Task: estimate the PET-MAD-S 1.6 (machine-learned potential) result for BaAuGaGe2 (I-4m2).
Answer: formation energy -0.50 eV/atom

Task: estimate the r²SCAN result for TiIn₄N₅ (I4̄m2, no. 119).
Answer: formation energy -0.34 eV/atom

Task: estimate the GGA-PBEsol result for Cu₂HgSiSe₃S (Cm, no. 8).
Answer: formation energy -0.32 eV/atom

Q: What does r²SCAN+rVV10 give for Ca₄CdTe₅ (I4/mmm, no. 139)?
A: The formation energy is -1.60 eV/atom.

Task: estimate the GGA-PBEsol result for ordered SrSe₀.₇₅S₀.₂₅ (Pm3̄m, no. 221).
Answer: formation energy -2.09 eV/atom

Task: estimate the r²SCAN+rVV10 result for SrIrFeB₂ (I4̄m2, no. 119).
Answer: formation energy -0.35 eV/atom

Task: estimate the HSE result for Zr6ZnP2 (P-62m) (remark: doubtful: it includes the strain energy of another functional's geometry).
Answer: formation energy -0.83 eV/atom

Q: What does LDA+SOC give for YPd₅Si (P4/mmm, no. 123) (remark: doubtful: it includes the strain energy of another functional's geometry)?
A: The formation energy is -0.83 eV/atom.

Task: estimate the MACE-MPA-0 (machine-learned potential) result for Ca₃SbBr₂Cl (P4/mmm, no. 123).
Answer: formation energy -1.86 eV/atom

Task: estimate the DFT-LDA result for Ca₄Ag₃AuAs₄ (Imm2, no. 44) (remark: doubtful: it includes the strain energy of another functional's geometry).
Answer: formation energy -0.81 eV/atom

Q: What does r²SCAN give for LuNbGe₄ (Amm2, no. 38)?
A: The formation energy is -0.42 eV/atom.

Q: What does SevenNet-l3i5 (machine-learned potential) give for W₂RuIr (I4/mmm, no. 139)?
A: The formation energy is -0.14 eV/atom.

Task: estimate the r²SCAN result for CsAuMgTe₂ (Cmme, no. 67).
Answer: formation energy -0.93 eV/atom

Task: estimate the rVV10 result for Hf₃S₅Te (R3, no. 146).
Answer: formation energy -1.53 eV/atom

Q: What does LAK give for ordered Rb₀.₅Cs₀.₅TlBr₀.₅Cl₁.₅ (Pm, no. 6) (remark: doubtful: it includes the strain energy of another functional's geometry)?
A: The formation energy is -1.79 eV/atom.

Q: What does r²SCAN give for Cs2SrCaH6 (Fm-3m)?
A: The formation energy is -0.50 eV/atom.

Task: estimate the r²SCAN result for Ca₃HgZn₂Te₆ (P3m1, no. 156).
Answer: formation energy -0.96 eV/atom

Q: What does r²SCAN give for BaCaSiBi (Pmmm)?
A: The formation energy is -0.45 eV/atom.

Task: estimate the PET-OMAD-S (machine-learned potential) result for Mg₃Hg₄S₅Se₂ (R3m, no. 160).
Answer: formation energy -0.66 eV/atom

Task: estimate the GGA-PBEsol result for Ag₂CdGeSe₄ (I4̄, no. 82).
Answer: formation energy -0.26 eV/atom

Q: What does r²SCAN+rVV10 give for Cs₂ZrBr₃Cl₃ (P1, no. 1)?
A: The formation energy is -2.26 eV/atom.

Task: estimate the GGA-PBEsol result for NaCl-type ZnSe.
Answer: formation energy -0.41 eV/atom
In experiments on ZnSe (F-43m), the formation enthalpy is -164 kJ/mol (experimental value from handbooks).

Task: estimate the DFT-LDA result for ScIn3O6 (P-6m2) (remark: doubtful: it includes the strain energy of another functional's geometry).
Answer: formation energy -2.31 eV/atom

Task: estimate the PBEsol+D3 result for ε-InSe (remark: doubtful: it includes the strain energy of another functional's geometry).
Answer: formation energy -0.49 eV/atom
Experiment gives InSe (rhombohedral, R3m) a formation enthalpy of -118 kJ/mol (298 K).